Within revPBE, rhombohedral CaCo4O8 [R-3m] is found to have a net magnetization of 0.1 μ_B/atom.

Within PET-OMAD-S (machine-learned potential), monoclinic ZrGeSi2O8 [C2/m] ((001)-plane biaxial strain: +2.4%) is found to have an energy difference ΔE with respect to the unstrained lattice of 13.00 meV atom⁻¹ and an average in-plane normal stress (+ tensile, − compressive) of 9.126 GPa.

In the lab, MoWS4 (alloy, P63/mmc) shows a band gap of 1.4 eV (photoluminescence at ambient conditions). trigonal MoWS4 [P-3m1] was studied in optB88-vdW, where its calculated band gap equals 0.8 eV.

In the lab, PtSi (Pnma) shows a = 5.595, b = 3.603, c = 5.932 Å (diffraction, on the paper's own axes). In the lab, unstrained PtSi (MnP type, Pnma) shows a density of 12.394 g/cm³ (X-ray density). Within DFT (PBEsol), orthorhombic PtSi [Pnma] (ε_[010] = -1%, uniaxial) is found to have a cell parameter a of 5.603 angstrom, a lattice constant b of 3.572 angstrom, a unit cell dimension c of 5.936 angstrom, a theoretical density of 12.48 g/cc, an average distance from each atom to its closest neighbor of 2.425 angstrom and a minimum first-shell distance around Pt of 2.425 angstrom.

In experiments on ZrN (Fm-3m), the bulk modulus is 216 GPa (single crystal, from measured single-crystal elastic constants). ZrN [P63/mmc] was studied in DFT (PBEsol), where its bulk modulus K equals 265 GPa.

trigonal Mg6SeTe5 [P-3m1] was studied in PET-MAD-S 1.6 (machine-learned potential), where its formation energy equals -1.1 eV/atom.

Within DFT (r2SCAN), alpha-Ge3N4 (-2.4% biaxial (0001) strain at constant perpendicular cell length) is found to have an energy difference ΔE with respect to the unstrained lattice of 20.58 meV atom⁻¹ and an average in-plane normal stress (+ tensile, − compressive) of -11.52 GPa.

ZrHfO4 [P21/c] (-2.25% uniaxial strain along [001], other dimensions held) was studied in DFT (PBEsol), where its lowest Γ-point phonon frequency excluding acoustic modes (imaginary reported as negative) equals 81.08 cm^-1.

Experiment gives InP (F-43m) a band gap of 1.3 eV (p-type). Within HSE03, zinc-blende InP [F-43m] (+2.4% shear strain between [110] and [001]) is found to have a calculated band gap of 1.2 eV.

In the lab, Cr3Si (Pm-3n) shows a formation enthalpy of -0.325 eV/atom (298 K). cubic Cr3Si [Fm-3m] was studied in vdW-DF2 (remark: doubtful: it includes the strain energy of another functional's geometry), where its formation energy equals 0.1 eV/atom.

A sheet of HfNI (-1% biaxial strain in its plane) was studied in optB88-vdW, where its VBM depth below vacuum equals 5.1 eV.

rhombohedral In2ScAlN4 [R3m] was studied in LAK, where its calculated Eg^dir equals 2.493 eV.